Calculated properties

## ZrSb2 (Pnma)
r²SCAN results
formation energy: -0.63 eV per atom

## Ba1 Mn3 O14 P4 (P2$_1$/c, no. 14)
r²SCAN+U results
formation energy: -2.63 eV per atom

## O5 Y2 Zr1 (Pnma, no. 62)
r²SCAN results
formation energy: -3.81 eV per atom

## metallic silver (Ag) (C2/m, no. 12)
GGA-PBEsol results
formation energy: 0.07 eV per atom

## N4 Nd2 Ta1 Tb1 (C2/c, no. 15)
GGA-PBEsol results
formation energy: -1.51 eV per atom

## Ce1 Sb2 Th1 (R-3m, no. 166)
r²SCAN results
formation energy: -1.28 eV per atom

## Ni1 O5 Te2 (C2/c, no. 15)
r²SCAN+U results
formation energy: -1.20 eV per atom

## B6 N5 (P2$_1$/c, no. 14)
r²SCAN results
formation energy: -1.09 eV per atom

## Cs4CdSb4As10 (C2)
r²SCAN+rVV10 results
formation energy: -0.28 eV per atom

## ZnBeGeSiN4 (Pmn21)
HSE results
formation energy: -0.74 eV per atom

## phosphorus(III) oxide (P$_2$O$_3$) (P2$_1$, no. 4)
r²SCAN+rVV10 results
formation energy: -1.76 eV per atom
measured: P4O6 (P21/m): formation enthalpy = -1600 kJ/mol (bomb combustion calorimetry)

## S1 Se1 Ta1 (R3m, no. 160)
r²SCAN+rVV10 results
formation energy: -1.07 eV per atom